Computed values

| Formula | Symmetry | Functional | Remark | Result | measured |
|---|---|---|---|---|---|
| Hf3La2Y2 | Amm2 | r2SCAN | - | density ρ 8.204 g/cm³; ⟨d_NN⟩ 3.281 Å; unit-cell parameter a 4.747 Å; cell parameter along the b axis 4.739 Å; unit-cell edge length c 35.67 Å; mean bond length at the Y site for 12-fold coordination 3.536 Å | - |
| BiBrClO4SbSr2 | Pm | HSE06 | - | density ρ 5.082 g/cm³; ⟨d_NN⟩ 2.326 Å; unit-cell parameter a 7.016 Å; cell parameter along the b axis 4.212 Å; unit-cell edge length c 7.815 Å; β (conventional cell) 104.1 deg | - |
| MoNb2S6Se2W | P1 | r2SCAN+D3(BJ) | - | density ρ 5.893 g/cm³; ⟨d_NN⟩ 2.436 Å; unit-cell parameter a 6.409 Å; cell parameter along the b axis 6.582 Å; unit-cell edge length c 6.585 Å; mean bond length at the Mo site for 6-fold coordination 2.459 Å | - |
| Cr2MnO8Ti | Cm | r2SCAN | - | density ρ 4.185 g/cm³; ⟨d_NN⟩ 1.816 Å; unit-cell parameter a 11.89 Å; cell parameter along the b axis 3.746 Å; unit-cell edge length c 6.234 Å; β (conventional cell) 107.0 deg | - |
| HfO4Zr7 | Cm | r2SCAN | - | density ρ 7.715 g/cm³; ⟨d_NN⟩ 2.279 Å; unit-cell parameter a 10.31 Å; cell parameter along the b axis 6.415 Å; unit-cell edge length c 7.701 Å; β (conventional cell) 131.8 deg | - |
| Nb12Ta2Ti | I4/m | r2SCAN | - | density ρ 9.407 g/cm³; ⟨d_NN⟩ 2.826 Å; unit-cell parameter a 7.370 Å; unit-cell edge length c 9.909 Å; mean bond length at the Ti site for 14-fold coordination 3.044 Å; mean bond length at the Ta site for 14-fold coordination 3.050 Å | - |
| Zn3Sn2SiO9 | C2 | HSE06 | - | density ρ 4.309 g/cm³; ⟨d_NN⟩ 1.836 Å; unit-cell parameter a 8.452 Å; cell parameter along the b axis 8.760 Å; unit-cell edge length c 6.510 Å; β (conventional cell) 104.4 deg | - |
| AuNb3Ta2 | Cmmm | r2SCAN | - | density ρ 13.03 g/cm³; ⟨d_NN⟩ 2.807 Å; unit-cell parameter a 4.655 Å; cell parameter along the b axis 13.49 Å; unit-cell edge length c 3.399 Å; mean bond length at the Nb site for 8-fold coordination 2.851 Å | - |
| Pd3Pu2Zn | R-3m | PBEsol | - | density ρ 13.49 g/cm³; ⟨d_NN⟩ 2.727 Å; unit-cell parameter a 5.499 Å; unit-cell edge length c 12.31 Å; mean bond length at the Zn site for 6-fold coordination 2.594 Å; mean bond length at the Pd site for 6-fold coordination 2.698 Å | - |
| CoNi2RhRu | Cm | r2SCAN | - | density ρ 10.41 g/cm³; ⟨d_NN⟩ 2.534 Å; unit-cell parameter a 8.027 Å; cell parameter along the b axis 3.681 Å; unit-cell edge length c 5.671 Å; β (conventional cell) 133.6 deg | - |
| AgCuGeMgO4 | I-4 | r2SCAN | - | density ρ 5.440 g/cm³; ⟨d_NN⟩ 1.910 Å; unit-cell parameter a 4.953 Å; unit-cell edge length c 8.269 Å; mean bond length at the Ag site for 4-fold coordination 2.357 Å; mean bond length at the Cu site for 4-fold coordination 2.135 Å | - |
| V3B2 | Cmcm | r2SCAN | - | density ρ 5.537 g/cm³; ⟨d_NN⟩ 2.069 Å; unit-cell parameter a 3.002 Å; cell parameter along the b axis 9.200 Å; unit-cell edge length c 7.576 Å; mean bond length at the B site for 6-fold coordination 2.152 Å | V3B2 (U3Si2 type, P4/mbm): density = 5.6 g/cm³ |
| BaPt2Cu2Au | Cccm | r2SCAN | - | density ρ 12.46 g/cm³; ⟨d_NN⟩ 2.724 Å; unit-cell parameter a 5.651 Å; cell parameter along the b axis 9.467 Å; unit-cell edge length c 8.489 Å; mean bond length at the Au site for 8-fold coordination 2.746 Å | - |
| GeS3Sn | P2_1/c | r2SCAN+rVV10 | - | density ρ 3.923 g/cm³; ⟨d_NN⟩ 2.297 Å; unit-cell parameter a 7.278 Å; cell parameter along the b axis 10.11 Å; unit-cell edge length c 6.857 Å; β (conventional cell) 105.1 deg | density = 3.879 g/cm³ (monoclinic, calculated from X-ray cell), b = 10.22, c = 6.873 Å (on the paper's own axes) |
| Nb3AgHg | Fmm2 | r2SCAN | - | density ρ 10.64 g/cm³; ⟨d_NN⟩ 2.842 Å; mean bond length at the Ag site for 14-fold coordination 3.094 Å; mean bond length at the Hg site for 14-fold coordination 3.103 Å | - |
| Ba3LiZn2Cd3Ga6 | C2 | r2SCAN | - | density ρ 6.055 g/cm³; ⟨d_NN⟩ 2.848 Å; unit-cell parameter a 6.474 Å; cell parameter along the b axis 11.34 Å; unit-cell edge length c 10.20 Å; β (conventional cell) 107.1 deg | - |
| C6GeSi8Sn | Pm | r2SCAN | - | density ρ 3.977 g/cm³; ⟨d_NN⟩ 1.961 Å; unit-cell parameter a 6.790 Å; cell parameter along the b axis 3.168 Å; unit-cell edge length c 9.995 Å; β (conventional cell) 108.6 deg | - |
| Sr2Ba3CaN2Sb2 | Fmmm | r2SCAN | - | density ρ 4.996 g/cm³; ⟨d_NN⟩ 2.821 Å; unit-cell parameter a 10.38 Å; cell parameter along the b axis 10.52 Å; unit-cell edge length c 10.94 Å; mean bond length at the Ca site for 2-fold coordination 2.442 Å | - |
| Mg2O6TiZr | R3 | HSE06 | - | density ρ 4.376 g/cm³; ⟨d_NN⟩ 1.964 Å; unit-cell parameter a 5.168 Å; unit-cell edge length c 13.96 Å; mean bond length at the Ti site for 3-fold coordination 1.882 Å; mean bond length at the Zr site for 3-fold coordination 2.003 Å | - |
| As3Ga6In2PSb4 | Fmm2 | HSE06 | - | density ρ 5.382 g/cm³; ⟨d_NN⟩ 2.549 Å; unit-cell parameter a 8.457 Å; cell parameter along the b axis 8.465 Å; unit-cell edge length c 23.98 Å; mean bond length at the P site for 4-fold coordination 2.504 Å | - |
| Cl8NbW | C2 | r2SCAN+D3(BJ) | - | density ρ 3.959 g/cm³; ⟨d_NN⟩ 2.348 Å; unit-cell parameter a 11.72 Å; cell parameter along the b axis 6.621 Å; unit-cell edge length c 8.123 Å; β (conventional cell) 131.8 deg | - |
| As6Ge3Mg4P2Si | P1 | HSE06 | - | density ρ 3.761 g/cm³; ⟨d_NN⟩ 2.400 Å; unit-cell parameter a 6.827 Å; cell parameter along the b axis 6.867 Å; unit-cell edge length c 8.333 Å; mean bond length at the Si site for 4-fold coordination 2.334 Å | - |
| Mn5BeTe6 | Cm | HSE06 | not the ground state | density ρ 4.691 g/cm³; ⟨d_NN⟩ 2.639 Å; unit-cell parameter a 7.678 Å; cell parameter along the b axis 13.34 Å; unit-cell edge length c 7.689 Å; β (conventional cell) 109.3 deg | - |
| Ag5CuAu2 | Pmm2 | r2SCAN | - | density ρ 12.38 g/cm³; ⟨d_NN⟩ 2.801 Å; unit-cell parameter a 2.907 Å; cell parameter along the b axis 5.831 Å; unit-cell edge length c 7.884 Å; mean bond length at the Cu site for 11-fold coordination 2.808 Å | - |
| Cd2SSe3Te2Zn4 | Cm | HSE06 | - | density ρ 5.310 g/cm³; ⟨d_NN⟩ 2.498 Å; unit-cell parameter a 21.85 Å; cell parameter along the b axis 4.212 Å; unit-cell edge length c 7.283 Å; β (conventional cell) 109.4 deg | - |
| La8P4Se2S | C2/m | r2SCAN | - | density ρ 5.391 g/cm³; ⟨d_NN⟩ 2.982 Å; unit-cell parameter a 12.04 Å; cell parameter along the b axis 12.07 Å; unit-cell edge length c 8.528 Å; β (conventional cell) 134.9 deg | - |
| Ti5WRu6 | Immm | r2SCAN | - | density ρ 9.845 g/cm³; ⟨d_NN⟩ 2.647 Å; unit-cell parameter a 4.342 Å; cell parameter along the b axis 6.144 Å; unit-cell edge length c 13.02 Å; mean bond length at the Ti site for 8-fold coordination 2.658 Å | - |
| pyrite-type RuS2 | Pa-3 | r2SCAN | - | density ρ 6.144 g/cm³; ⟨d_NN⟩ 2.243 Å; unit-cell parameter a 5.632 Å; mean bond length at the Ru site for 6-fold coordination 2.360 Å | density = 6 g/cm³ (laurite, pyrite type), a = 5.609 Å |
| CoFe3Ta4V4 | P4/nbm | r2SCAN | - | density ρ 11.35 g/cm³; ⟨d_NN⟩ 2.459 Å; unit-cell parameter a 5.834 Å; unit-cell edge length c 9.918 Å; mean bond length at the Co site for 10-fold coordination 2.448 Å; mean bond length at the Fe site for 10-fold coordination 2.525 Å | - |
| Ir2SSb2Se | P2_1 | HSE06 | - | density ρ 10.73 g/cm³; ⟨d_NN⟩ 2.505 Å; unit-cell parameter a 6.114 Å; cell parameter along the b axis 6.115 Å; unit-cell edge length c 6.116 Å; β (conventional cell) 90.70 deg | - |
| CaO2Zn | Pnma | r2SCAN | - | density ρ 4.763 g/cm³; ⟨d_NN⟩ 2.074 Å; unit-cell parameter a 5.590 Å; cell parameter along the b axis 3.193 Å; unit-cell edge length c 10.74 Å; mean bond length at the Ca site for 7-fold coordination 2.443 Å | - |
| AsAu4K2PSe8 | P222 | r2SCAN | - | density ρ 5.744 g/cm³; ⟨d_NN⟩ 2.487 Å; unit-cell parameter a 6.489 Å; cell parameter along the b axis 8.295 Å; unit-cell edge length c 8.613 Å; mean bond length at the P site for 4-fold coordination 2.242 Å | - |